Calculated properties

* rhombohedral Br2 Cl2 Rb1 Tl3 (space group R-3m): HSE06 calculated band gap 3.61 eV
* monoclinic Ni1 O2 Rb1 (space group C2/m): r2SCAN+U calculated band gap 0.90 eV
* orthorhombic Al1 F1 O1 (space group Cmcm): HSE06+D3 calculated band gap 7.61 eV
* monoclinic Pd1 S1 Te1 (space group Pc): HSE06 calculated band gap 0.94 eV
* tetragonal Al1 Na1 O8 Si3 (space group P-4): HSE06 calculated band gap 7.01 eV
* columbite TiO2: r2SCAN+U calculated band gap 3.15 eV [lab value: TiO2 (Pbcn): optical gap 3.18 eV (nanostructure, roughly, taken as an indirect gap, at an unstated temperature, by EELS and diffuse reflectance, on a nanocrystalline powder)]
* tetragonal Ag1 F20 Li3 Te4 (space group I-4): DD-r2SCANH with spin-orbit coupling calculated band gap 8.32 eV
* tetragonal Ba3 Nb2 O12 Ru2 (space group P4/mmm): r2SCAN calculated band gap 0.00 eV
* orthorhombic Bi1 Cs1 Sr1 (space group Pnma): HSE06 with spin-orbit coupling calculated band gap 1.16 eV
* gamma-CuBr (space group F-43m): vdW-DF-cx calculated band gap 0.46 eV [lab value: band gap 2.94 eV (cubic, 293 K)]
* monoclinic Au3 Ga1 Mn5 (space group C2): r2SCAN calculated band gap 0.00 eV
* cubic Cs2 F6 In1 Tl1 (space group Fm-3m): HSE06 calculated band gap 5.49 eV
* orthorhombic Ba1 Na2 O5 W1 (space group Ama2): HSE06 calculated band gap 4.79 eV
* Sr2Br3 (space group P63mc): DD-r2SCANH with spin-orbit coupling calculated band gap 1.85 eV
* Sr4PbCeO8 (space group P2/m): DD-r2SCANH with spin-orbit coupling calculated band gap 3.94 eV
* hexagonal Hg1 O1 S1 Sr1 (space group P63mc): HSE06 calculated band gap 1.85 eV
* tetragonal Fe3 N1 Sc1 (space group P4/mmm): r2SCAN calculated band gap 0.00 eV
* BaPb2Bi (space group P4/mmm): r2SCAN calculated band gap 0.00 eV
* monoclinic Au1 Cs1 (space group C2/c): r2SCAN calculated band gap 1.52 eV [lab value: Au1 Cs1 (Pm-3m): optical gap 2.6 eV (optical absorption)]
* cubic F2 Rb1 (space group Pa-3): r2SCAN calculated band gap 2.42 eV
* monoclinic Cu2 Sn1 Te3 (space group Cc): HSE06 calculated band gap 0.28 eV
* LuYBi2 (space group R-3m): r2SCAN calculated band gap 0.00 eV
* triclinic Br12 Mn5 (space group P1): r2SCAN+U+rVV10 calculated band gap 0.00 eV
* half-Heusler LaPtBi (space group F-43m): PBE calculated band gap 0.00 eV